DFT results

## intermetallic Ag2CuSn [P3m1], 20 GPa
DFT-r2SCAN results
volume: 16 Å^3/atom

## cubic PbZrO3 [Pm-3m]
DFT-r2SCAN results
G_Hill: 85.66 GPa
Young's modulus (Voigt–Reuss–Hill average): 220.2 GPa
single-crystal elastic constant C11: 326.5 GPa
single-crystal elastic constant C12: 93.53 GPa
single-crystal elastic constant C44: 69.60 GPa
experiment: C11 = 180 GPa (cubic perovskite, single crystal, paraelectric phase, just above Tc, slightly clamped, Brillouin light scattering), C44 = 71.3 GPa (cubic perovskite, single crystal, paraelectric phase, about 151 K above the antiferroelectric transition, Brillouin light scattering)

## cadmium metastannate [C2/m]
MACE-MPA-0 (machine-learned potential) results
volume: 14 Å^3/atom

## Ga4TeSe3 [P3m1], under biaxial strain of -1% in the (0001) plane
PBE+D3(BJ) results
strain energy: 1.695 meV atom⁻¹
average of the two in-plane principal stresses (tension taken as positive): -1.069 GPa

## Cu2O [Pn-3m], +4.5% uniaxial strain along [110]
DFT-PBEsol results
volume: 13 Å^3/atom
experiment: unstrained Cu2O (Pn-3m): volume = 12.96 Å³/atom (diffraction)

## Al2Ga2GeO8 [Cm], +1.6% equibiaxial strain in (001), other strain components zero
DFT-PBE results
⟨dNN⟩: 1.858 angstrom
d_min(Al–first shell): 1.790 angstrom
distance from Al to its farthest first-shell neighbor: 2.036 angstrom

## cubic palladium diselenide, starting from the Pbca phase
rVV10 results
volume: 21 Å^3/atom
experiment: PdSe2 (Pbca): volume = 21.20 Å³/atom (diffraction)

## KFe11O17 [R3m]
PBE+U results
net magnetic moment μ: 0.2 μ_B/atom